DFT results

formula, symmetry, case, functional, result, measured
C15 YPt2, -, -, DFT-PBEsol, magnetic moment per atom 0.00 μ_B/atom, -
tetragonal Cs2NaBiCl6, I4/m, -, r²SCAN+rVV10, computed E_g 4.20 eV, "Cs2NaBiCl6 (Fm-3m): optical gap = 3.1 eV (powder, diffuse reflectance)"
orthorhombic NaLi2VO4, Pmn2_1, gap: G0W0, the Bethe-Salpeter equation (on r²SCAN's bands), "BSE binding energy of the lowest singlet exciton 2.965 eV; splitting between the lowest singlet and the lowest bright exciton 381 meV; energy of the first non-dark singlet exciton relative to the lowest singlet 381 meV; total oscillator strength of the first bright excitonic transition 0.21 per nm³; f_osc (first bright exciton, optimal polarization) 0.6 per nm³; singlet–triplet energy gap ΔE_ST 315.2 meV", -
trigonal Re3B2C, P3m1, -, time-dependent LDA, TDDFT principal electron energy-loss peak position 28.9 eV, -
orthorhombic La4Pt2Au, Fdd2, -, DFT-r2SCAN, bulk modulus B 57 GPa; modulus of elasticity in shear 9 GPa; tensile modulus 26 GPa, -
rhombohedral Sr2YSbO6, R-3, -, "r²SCAN, of the electrons alone, at long wavelengths", refraction index 1.923; refractive index anisotropy (Δn) 0.026, -
PbGeS3, P21, -, DFT-r2SCAN, electronic contribution to the dielectric constant from r2SCAN 6.89, -
trigonal Li2CaS2, P-3m1, -, r²SCAN+rVV10, mean atomic volume 18.3 A^3/atom, -
tetragonal Lu2ZrO5, I-4m2, -, DFT-HSE06, computed E_g 4.52 eV, -
BeSi3P2, I-4m2, "carriers: holes, per-atom: 0.1", DFT-r2SCAN, "superconducting T_c at 0.1 holes/atom (r2SCAN) 2.8 K; T_c (anisotropic, r2SCAN, 0.1 holes/atom) 2.8 K; e-ph coupling parameter for 0.1 doped holes per atom using the r²SCAN functional 0.47; logarithmic average phonon frequency ω_log at 0.1 holes per atom in r2SCAN 29.7 meV", -
tetragonal NaAlSiO4, I-4, -, DFT-PBEsol, computed min. direct gap 4.86 eV, -
cubic LuZrPd2, Fm-3m, -, anisotropic Eliashberg theory in PBEsol, T_c obtained by solving the anisotropic Eliashberg equations 3.4 K, -